Calculations on Y3ScO6 (space group #146) (+0.8% uniaxial strain along [0001]) with PBEsol yield a mean atomic volume of 13.6 Å³/atom.

Calculations on NaSc2SbO6 (space group #146) with PBEsol yield a mean atomic volume of 12.2 Å³/atom.

With PBEsol, we obtain for WNi7 (space group #139) a mean atomic volume of 11.0 Å³/atom.

With HSE06, we obtain for Ti3GaN2 (space group #194) (at 10 GPa) a mean atomic volume of 11.1 Å³/atom.

Calculations on ZnBiP (space group P3m1) with rSCAN yield a mean atomic volume of 21.4 Å³/atom.

In experiments on unstrained Ni3Sn (Pm-3m), the volume is 13.03 Å³/atom (diffraction). With PBEsol, we obtain for Cu3Au-type Ni3Sn (+1.2% uniaxial strain along [001]) a mean atomic volume of 12.5 Å³/atom.

With PBEsol, we obtain for Zr4Nb4Mo (space group I4/mmm) a mean atomic volume of 19.1 Å³/atom.

Experiment gives C6H6N2OS2 (P21) at ambient pressure a volume of 11.79 Å³/atom (203 K, diffraction). With vdW-DF, we obtain for C6H6N2OS2 (space group #4) (at 2 GPa) a mean atomic volume of 10.9 Å³/atom.

Experimentally, Zn2V2O7 (C2/m) has a volume of 12.71 Å³/atom (diffraction). Calculations on alpha-zinc pyrovanadate with PBEsol0 yield a mean atomic volume of 13.0 Å³/atom.

With r2SCAN, we obtain for CaLa2Zn6 (space group #191) (-0.75% uniaxial strain along [0001]) a mean atomic volume of 22.4 Å³/atom.

Calculations on Mg3Y3CuSi2 (space group #189) with PET-MAD-S 1.6 (machine-learned potential) yield a mean atomic volume of 21.3 Å³/atom.

Calculations on C7H3F2Bi (space group #11) with MACE-MPA-0+D3(BJ) (machine-learned potential) yield a mean atomic volume of 13.0 Å³/atom.